We ran r2SCAN on K2NaTa3O9 (P-3m1) and found that its ΔEf is -2.9 eV per atom.
When Sr₂ScIn₃O₈ (No. 166) is calculated with PBEsol, the static relative permittivity is 12.
We ran rev-vdW-DF2 on Ga4Se3S (Cm) (+0.75% shear strain between [010] and [100]) and found that its effective mass of electrons is 0.12 mₑ.
When YCuSTe (No. 166) is calculated with PET-OMat-S (machine-learned potential), the volume per atom is 24 Å³ per atom.
We ran rev-vdW-DF2 on ZrSeTe (C2/m) (+1.6% uniaxial strain along [010]) and found that its density of states within about 0.2 eV of the Fermi energy is 0.162 states/eV per atom, its elastic strain energy is 1.510 meV per atom and its uniaxial stress (tension positive) is 1.167 GPa.
In experiments on unstrained SnO2 (P42/mnm), the band gap is 3.6 eV (300 K, optical). When SnO₂ (tin dioxide) (No. 227) (+3% shear strain between [110] and [001]) is calculated with HSE06@PBE, the calculated VBM–CBM gap is 3.6 eV.
When VRuNiSi₃ (No. 25) is calculated with OFR2, the calculated VBM–CBM gap is 0.0 eV.
We ran LDA (VWN) on CoPd2Sb8 (P-1) and found that its density of states within about 0.4 eV of the Fermi energy is 0.437 states/eV per atom.
When O (oxygen) (No. 58) is calculated with rev-vdW-DF2, the volume per atom is 12 Å³ per atom.
When ZrNbMo2Cr4C4 (I4mm) (at 2.5 GPa) is calculated with MS1, the calculated VBM–CBM gap is 0.0 eV.
When Na₂NiO₃ (No. 12) is calculated with LDA, the calculated VBM–CBM gap is 0.6 eV.
When RbCuMnTe2 (I-4m2) (+2.4% uniaxial strain along [001]) is calculated with PBEsol, the calculated VBM–CBM gap is 0.0 eV.
When VPtSe2Te2 (P3m1) is calculated with r2SCAN+D3(BJ), the density is 7.840 g/cm^3, the average distance from each atom to its closest neighbor is 2.589 Å, the lattice parameter a is 3.802 Å, the lattice parameter c is 11.15 Å and the average of the 6 shortest interatomic distances from the V site is 2.642 Å.
We ran PBEsol on AgCo₃Al₄ (No. 123) and found that its bulk modulus B0 is 159 GPa.
When CsBrF₆ (cesium hexafluorobromate) (No. 166) (+1.5% uniaxial strain along [0001]) is calculated with GLLB-SC (remark: doubtful), the directionally averaged hole effective mass (harmonic mean) is 6.698 mₑ.
When LaFeAl₂O₆ (No. 123) is calculated with SCAN (remark: not the ground state), the magnetic moment per atom is 0.5 μB/atom.